DFT results

Within r2SCAN meta-GGA, YBi3O6 in R-3 is found to have a G-modulus of 33 GPa and a Young's modulus E of 82 GPa.
AcNiSn in Pnma was studied in r2SCAN meta-GGA, where its magnetic moment equals 0.00 Bohr magnetons per atom.
CrAu5 in Cmmm was studied in r2SCAN meta-GGA, where its magnetic moment equals 0.00 Bohr magnetons per atom.
Li2ZnGe3 in P3m1 was studied in r2SCAN+rVV10, where its magnetic moment equals 0.00 Bohr magnetons per atom.
Ba4Ti3O10 in Fmm2 was studied in DD-r2SCANH with spin-orbit coupling, where its offset of the lowest direct gap above the band gap computed with DD-r²SCANH equals 0.19 eV.
Within r2SCAN meta-GGA, Tb4TeS3 in P63/mmc is found to have a formation energy per atom of -2.12 eV/atom.
Within RPBE, the (0001) surface of SrAg3As2 in R-3m (slab: large) (remark: relaxed again to a volume 9% larger than its try's) is found to have an E_ads(O) from RPBE of -0.239 eV.
Within r2SCAN meta-GGA, S(i) in ErNi2Al3 in P6/mmm (remark: 4f moments left out) is found to have a single-atom sulfur binding energy in the host of 0.76 eV, a ΔV on adding one S atom of 13.8 Å3 and a ΔM_tot of the cell on adding one S atom of 0.00 μ_B.
Ag2CoO5 in C2/c was studied in r2SCAN meta-GGA, where its magnetic moment equals 0.00 Bohr magnetons per atom.
FeAlTiO5 in C2/m was studied in r2SCAN+U, where its mass per unit volume equals 4.02 g/cm^3 and its formation energy with respect to competing phases equals 59 meV atom⁻¹.
Within HSE06 hybrid DFT, Mn3Nb6O11 in P-3m1 is found to have a calculated direct band gap of 1.68 eV, a mass per unit volume of 6.15 g/cm^3 and a formation energy with respect to competing phases of -66 meV atom⁻¹.
Ba3PdBi2 in Pnma was studied in r2SCAN+rVV10, where its magnetic moment equals 0.00 Bohr magnetons per atom.
Measurements on ReSeS (alloy, P-1) find an optical gap of 1.39 eV (exciton peak in optical absorption). ReSeS in P-1 was studied in HSE06 hybrid DFT, where its calculated direct band gap equals 1.88 eV.
Within r2SCAN meta-GGA, Ti4WC5 in C2/m is found to have a surface energy weighted by Wulff facet area fractions of 1.606 J/m^2, a flatness of the crystal's equilibrium form of 1, a crystal elongation from the Wulff construction of 1.02, a degree of sphericity of the equilibrium crystal habit of 0.81 and a nanoparticle formation energy (size 5 nm) of -0.678 eV/atom.
Nd2MnN3 in Immm was studied in r2SCAN meta-GGA, where its mass per unit volume equals 7.43 g/cm^3 and its formation energy with respect to competing phases equals -37 meV atom⁻¹.
In experiments on Au (Fm-3m), the mean surface energy is 1.39 J/m² (at melting point). Within RPBE, the fcc Au (211) surface is found to have a surface energy per unit area of 0.61 J/m^2.
Within r2SCAN+U, Ba8Co7O21 in Cc is found to have a mass per unit volume of 6.00 g/cm^3 and a formation energy with respect to competing phases of 23 meV atom⁻¹.
Within r2SCAN+rVV10, interstitial S in InSnSb in P3m1 is found to have a ΔV on adding one S atom of 31.9 Å3 and a ΔM_tot of the cell on adding one S atom of 0.00 μ_B.
Within r2SCAN meta-GGA, BaSr2Au8Sn3 in C2/m is found to have a mass per unit volume of 11.11 g/cm^3, a formation energy with respect to competing phases of 19 meV atom⁻¹, an atomization energy per atom of 3.65 eV/atom and a DOS(E_F) of 0.37 per eV per atom.
the Rb2PbO3 (100) surface in Cmc21 was studied in r2SCAN+rVV10, where its surface energy per unit area equals 0.49 J/m^2.
Within r2SCAN meta-GGA, Ba7Ru4O15Br2 in R-3m is found to have a mass per unit volume of 5.67 g/cm^3, a formation energy with respect to competing phases of -1 meV atom⁻¹, an atomization energy per atom of 5.27 eV/atom and a DOS(E_F) of 0.08 per eV per atom.
GaCrO3 in C2/c was studied in r2SCAN+U (on a learned potential's structures, which DFT didn't relax again where its forces were small, with any size correction from that potential's own relaxations) (remark: here with no correction for the supercell's size), where its 3D O vacancy migration barrier equals 1.68 eV.
La6CoIn2 in P-62m was studied in r2SCAN meta-GGA, where its largest local moment equals 0.16 μ_B, its magnetisation μ_0M equals 0.00 T, its absolute spin polarisation at the Fermi level equals 0.00 % and its energy advantage of parallel spin alignment over the best alternative arrangement equals -15 meV per magnetic atom.
The (201) surface of Ca8Mn3N8 in C2/m was studied in r2SCAN meta-GGA, where its electron work function equals 1.84 eV.
Within r2SCAN+rVV10, Co7Pt3 in C2/m is found to have a mass per unit volume of 13.47 g/cm^3, a formation energy with respect to competing phases of 44 meV atom⁻¹, an atomization energy per atom of 5.41 eV/atom and a DOS(E_F) of 0.70 per eV per atom.
Within r2SCAN meta-GGA, calcium ferrite-type NaRh2O4 is found to have a crystal elongation from the Wulff construction of 1.42, a flatness of the crystal's equilibrium form of 1.02, an area fraction of the dominant facet family in the Wulff shape of 28 %, a surface energy weighted by Wulff facet area fractions of 1.341 J/m^2, a nanoparticle formation energy (size 5 nm) of -1.091 eV/atom and a degree of sphericity of the equilibrium crystal habit of 0.90.
Ga2SiS in I-42d was studied in HSE06 hybrid DFT, where its volume per atom equals 21.7 A^3/atom.
N(i) in SnGe7Te8 in R3m was studied in a hydrogen-like model (on r2SCAN+rVV10's band mass) (remark: a hydrogen-like estimate), where its defect acceptor ionization energy E_A − E_V calculated with HSE06 equals 0.00 eV.
the Ta6V3Ni3C2 (101) surface in Imm2 was studied in r2SCAN meta-GGA (remark: on the Ta side of (101), with the saddle 0.87 eV below the gas), where its r²SCAN barrier height E_b for dissociative chemisorption of gaseous NH3 equals 0.00 eV.
As measured, CaCu3Ti4O12 (Im-3) has a volume of 10.01 Å³/atom (diffraction). Within r2SCAN meta-GGA, CaCu3Ti4O12 in Im-3 is found to have a volume per atom of 10.1 A^3/atom.
Within r2SCAN+rVV10, Ag2MgSiSe4 in Pmn21 is found to have a mass per unit volume of 4.91 g/cm^3, a formation energy with respect to competing phases of 37 meV atom⁻¹ and an atomization energy per atom of 3.56 eV/atom.
Within r2SCAN meta-GGA, Mg2Ag5Ga3 in C2/c is found to have a mass per unit volume of 7.54 g/cm^3, a formation energy with respect to competing phases of 32 meV atom⁻¹, an atomization energy per atom of 2.70 eV/atom and a DOS(E_F) of 0.26 per eV per atom.